Computed values

Formula & Space group & Case & Method & Remark & Volume [Å3/atom] & experiment \\
\hline
SnCuO2 & No. 99 & - & optB88-vdW & doubtful: it relaxed to a cell whose proportions differ from the given one's by over 8% & 15 & - \\
WReTe4 & P-6m2 & at 4 GPa & rev-vdW-DF2 & - & 23 & - \\
InGaAl2N4 & No. 82 & +1.2% uniaxial strain along [100] & r2SCAN+D3(BJ)-ATM & - & 12 & - \\
ordered Mg0.125Zn0.875O & No. 8 & +2% uniaxial strain along [100] & PET-OMat-S+D3(BJ) (machine-learned potential) & - & 12 & - \\
ordered Ge0.25Si0.75 & No. 156 & - & GFN1-xTB (tight binding) & - & 23 & - \\
B2 ZrOs & - & - & MACE-MPA-0 (machine-learned potential) & - & 18 & volume = 17.37 Å³/atom (diffraction) \\
Li2PdO2 & No. 71 & +2% biaxial strain in the (100) plane & PET-OMat-S (machine-learned potential) & - & 11 & unstrained Li2PdO2 (Immm): volume = 10.41 Å³/atom (diffraction) \\
SrHF & No. 216 & - & GGA-PBEsol & - & 16 & - \\
WC-type MoN & No. 187 & - & DFT-LDA & - & 10 & MoN (P63mc): volume = 10.01 Å³/atom (diffraction) \\
C & No. 148 & - & DFT-LDA & - & 5 & C (Fd-3m): volume = 5.67 Å³/atom (283 K, diffraction) \\
RuPt & No. 166 & - & PET-MAD-S 1.6 (machine-learned potential) & - & 14 & - \\
ordered ZnSe0.5Te0.5 & No. 160 & - & r²SCAN & - & 26 & - \\
NbP & No. 109 & -4.5% biaxial strain in the (100) plane & GGA-PBE & - & 15 & - \\
maldonite (Au2Bi) & - & - & PET-OMat-S (machine-learned potential) & - & 22 & volume = 20.87 Å³/atom (diffraction) \\
Ga3AlP3Sb & P3m1 & -1.5% biaxial strain in the (10-10) plane & GFN1-xTB (tight binding) & - & 23 & - \\
MnBO3 & R-3c & - & SevenNet-l3i5 (machine-learned potential) & - & 10 & - \\
10H-ZnS & P63mc & -1% uniaxial strain along [1-100] & Stillinger-Weber (force field) & - & 20 & unstrained ZnS (10-layer polytype, P63mc): volume = 19.76 Å³/atom (diffraction) \\
Cd2AsCl & No. 160 & +2.4% biaxial strain in the (0001) plane & GGA-PBEsol & - & 29 & - \\
TaSi2 & No. 63 & - & SevenNet-0 (machine-learned potential) & - & 15 & TaSi2 (P6422): volume = 14.47 Å³/atom (diffraction) \\
beta-brass (CuZn) & No. 221 & - & GGA-PBE & - & 13 & volume = 12.77 Å³/atom (diffraction) \\
SnGeSi2O8 & No. 65 & - & rigid-ion Morse (force field) & - & 9 & - \\
Ga2AlBP4 & No. 6 & -4.5% biaxial strain in the (001) plane & GGA-PBEsol & - & 17 & - \\
Pd2Si & No. 194 & - & PET-OMat-S (machine-learned potential) & - & 14 & Pd2Si (P-62m): volume = 13.94 Å³/atom (diffraction) \\
Heusler TiRu2Al & - & - & GGA-PBE & - & 14 & - \\
cubic LaAlO3 & No. 221 & - & RPBE+D3 & - & 11 & volume = 11.11 Å³/atom (diffraction) \\
PbNbO3 & No. 221 & - & MACE-MPA-0 (machine-learned potential) & - & 14 & - \\
Co4Ni3Cu & Pmmm & +3% uniaxial strain along [010] & PET-OMat-S (machine-learned potential) & - & 11 & - \\
Sr2VMoO6 & Fm-3m & - & SevenNet-l3i5 (machine-learned potential) & not the ground state & 13 & - \\
hexagonal ZnSe & - & - & PET-OMat-S+D3(BJ) (machine-learned potential) & - & 23 & volume = 22.39 Å³/atom (diffraction) \\
Ag2InSn & No. 65 & +1% biaxial strain in the (010) plane & r²SCAN & - & 21 & - \\
sudburyite (PdSb) & P63/mmc & - & rSCAN & - & 21 & volume = 20.10 Å³/atom (diffraction) \\
Pt6SnSi2 & No. 189 & - & GGA-PBEsol & - & 15 & - \\